{"formula": "AuGaAl intermetallic", "sg": "R-3m, rhombohedral", "xc": "DFT-PBEsol", "lattice constant a [Å]": 4.271, "lattice constant c [Å]": 20.91, "density [g/cm³]": 8.855, "mean distance to the nearest neighbour [Å]": 2.598}
{"formula": "indium aluminum phosphide InAlP2", "sg": "P-4m2, tetragonal", "xc": "B3PW91", "calculated smallest direct gap [eV]": 2.792, "lab value": "Al0.5In0.5P (alloy, F-43m): smallest direct gap 2.61 eV (film, 6e+17 carriers per cm³, p-type cladding layer in laser structure, photoreflectance)"}
{"formula": "lutetium gallium aluminum oxide Lu2GaAlO6", "sg": "Cm, monoclinic", "xc": "MACE-MPA-0 (machine-learned potential)", "volume [Å³ per atom]": 11.9}
{"formula": "hafnium zirconium oxide HfZrO4", "sg": "Pc, monoclinic", "case": "-1.6% biaxial strain in the (001) plane", "xc": "GLLB-SC", "calculated band gap [eV]": 7.20}
{"formula": "W2MoGeSi5", "sg": "Fmm2, orthorhombic", "xc": "PET-OMAD-S (machine-learned potential)", "volume [Å³ per atom]": 13.6}
{"formula": "hafnium zirconium nitride Hf3ZrN4", "sg": "C2/m, monoclinic", "xc": "WC", "density of states within about 0.2 eV of the Fermi level [states/eV per atom]": 0.311}
{"formula": "platinum palladium nickel silicide Pt2PdNiSi4", "sg": "Pm, monoclinic", "xc": "DFT-PBE", "lattice constant a [Å]": 5.530, "lattice constant b [Å]": 3.524, "lattice constant c [Å]": 5.967, "density [g/cm³]": 9.535, "mean distance to the nearest neighbour [Å]": 2.395, "β of the conventional cell [°]": 90.29}
{"formula": "SnSi3O8", "sg": "P3m1", "case": "on the lattice of GeSi3O8", "xc": "DFT (r2SCAN)", "calculated band gap [eV]": 4.38}
{"formula": "barium calcium titanium oxide BaCaTi2O6", "sg": "Pmm2, orthorhombic", "case": "+4.5% uniaxial strain along [010]", "xc": "DFT-PBE", "energy relative to the unstrained cell [meV/atom]": 12.30, "uniaxial stress, positive in tension [GPa]": 7.053}
{"formula": "HoNiSn intermetallic", "sg": "Pnma, orthorhombic", "xc": "DFT-PBE", "lattice constant a [Å]": 7.096, "lattice constant b [Å]": 4.447, "lattice constant c [Å]": 7.664, "lab value": "a = 7.063, b = 4.438, c = 7.64 Å (X-ray powder diffraction, on the paper's own axes)"}
{"formula": "TiNbRu4Al2 intermetallic", "sg": "R-3m, rhombohedral", "xc": "PET-OMat-S (machine-learned potential)", "remark": "without LO-TO splitting", "highest zone-center phonon frequency [cm⁻¹]": 306}
{"formula": "Cd5S3Se2", "sg": "Cm, monoclinic", "case": "+3% biaxial strain in the (001) plane", "xc": "RPBE+D3", "calculated smallest direct gap [eV]": 0.796}
{"formula": "Mo4S7Se", "sg": "Cm, monoclinic", "case": "+1.6% biaxial strain in the (100) plane, other dimensions held", "xc": "GFN1-xTB (tight binding)", "remark": "doubtful: it relaxed to a cell whose proportions differ from the given one's by over 8%", "energy relative to the unstrained cell [meV/atom]": 5.264, "mean in-plane stress, positive in tension [GPa]": 2.812}
{"formula": "V3Al", "sg": "Pm-3n", "xc": "DFT (r2SCAN)", "density of states within about 0.2 eV of the Fermi level [states/eV per atom]": 1.804}
{"formula": "high quartz (SiO2)", "case": "-0.75% uniaxial strain along [1-100]", "xc": "DFT-PBEsol", "mean transverse strain [%]": 0.242}
{"formula": "strontium lead zirconium oxide SrPbZr2O6", "sg": "I-42m, tetragonal", "case": "-1.5% biaxial strain in the (001) plane", "xc": "mBJ", "mean electron effective mass [electron masses]": 0.84}